Calculated properties

crystal  space group  system  theory  remark  result  lab value
CaLaZn3In  P3m1  on the lattice of BaLaZn3In  HSE  -  lowest optical phonon frequency at Γ (imaginary shown as negative) 52.71 cm^-1  -
Ga2Se2Te  R-3m, rhombohedral  +0.5% biaxial strain in the (0001) plane  r2SCAN+rVV10  -  strain component in the direction normal to (0001) -0.449 %  -
InGaAsP  I212121  -  r2SCAN+D3(BJ)  -  calculated E_gap 1.0 eV  -
CsAcS2  P6_3/mmc, hexagonal  -  DFT-LDA  -  elastic stiffness constant C13 26.26 GPa; elastic stiffness constant C33 62.32 GPa; elastic stiffness constant C44 19.99 GPa; Poisson's ratio (Voigt–Reuss–Hill average) 0.287; polycrystalline P-wave velocity 3.545 km s⁻¹; transverse elastic wave velocity in the polycrystal 1.936 km s⁻¹  -
Rb3AuI2  I4/mmm, tetragonal  -  GGA-PBEsol  -  atomic volume 46 Å^3/atom  -
BeZn4SeTe4  Imm2, orthorhombic  -  LDA+U+SOC  -  calculated minimum direct band gap 1.135 eV  -
orthorhombic tungsten phosphide  -  +3% biaxial strain in the (001) plane  PET-OMAD-S (machine-learned potential)  -  atomic volume 15 Å^3/atom  unstrained WP (Pnma): volume 14.39 Å³/atom (diffraction)
RhCd2  P4/mmm, tetragonal  -  GGA-PBEsol  -  calculated E_gap 0.0 eV  -
HfTiMoCo  P4mm, tetragonal  on the lattice of HfTiMoPt  GGA-PBEsol  without LO-TO splitting  ω_max(Γ) 250 cm^-1  -
ZrMoGe2Si2  C2/m, monoclinic  -  SOGGA  -  mean density of states in a window of roughly ±0.2 eV centred on EF 0.314 states/eV per atom  -
Pt2CuAl3  P-3m1  -  MACE-MPA-0 (machine-learned potential)  -  atomic volume 14 Å^3/atom  -
Co2FeSi  Fm-3m  +2.25% biaxial strain in the (001) plane  r²SCAN  -  lowest optical phonon frequency at Γ (imaginary shown as negative) 247.1 cm^-1  -